{"compound": "Nb4Al3", "space_group": "P6/mmm", "method": "PET-OMAD-S (machine-learned potential)", "bulk modulus B0 [GPa]": 149}
{"compound": "NiMoF6", "space_group": "R-3, rhombohedral", "method": "r2SCAN meta-GGA", "bulk modulus B0 [GPa]": 35}
{"compound": "Pt5CdSi", "space_group": "P4/mmm, tetragonal", "method": "SG4", "bulk modulus B0 [GPa]": 228}
{"compound": "CdTeO4", "space_group": "Pmn21, orthorhombic", "method": "MACE-MPA-0 (machine-learned potential)", "bulk modulus B0 [GPa]": 41}
{"compound": "KMgAsO4", "space_group": "I-4, tetragonal", "method": "DFT (PBEsol)", "bulk modulus B0 [GPa]": 42}
{"compound": "ordered GaAs0.75P0.25", "space_group": "P-43m, cubic", "method": "PET-OMAD-S (machine-learned potential)", "bulk modulus B0 [GPa]": 67}
{"compound": "ordered Cd0.2Mg0.8Se0.3S0.1Te0.6", "space_group": "Pm, monoclinic", "method": "PET-OMAD-S (machine-learned potential)", "bulk modulus B0 [GPa]": 40}
{"compound": "ordered Cs2SeTe0.5S1.5", "space_group": "Cc, monoclinic", "system": "P1 order with 62% unlike pairs", "method": "PET-MAD-S 1.6 (machine-learned potential)", "bulk modulus B0 [GPa]": 12}
{"compound": "HgF2", "space_group": "Pnma", "method": "r2SCAN meta-GGA", "bulk modulus B0 [GPa]": 91, "expt.": "HgF2 (Fm-3m): bulk modulus = 94.4 GPa (powder, high-pressure X-ray diffraction)"}
{"compound": "HfNb2P", "space_group": "Cmcm, orthorhombic", "method": "MACE-MPA-0 (machine-learned potential)", "bulk modulus B0 [GPa]": 183}
{"compound": "WAg5Zn4", "space_group": "P4/mmm, tetragonal", "method": "PET-OMat-S (machine-learned potential)", "bulk modulus B0 [GPa]": 99}
{"compound": "Sc4AuAg2Cd", "space_group": "R-3m, rhombohedral", "method": "PET-OMAD-S (machine-learned potential)", "bulk modulus B0 [GPa]": 88}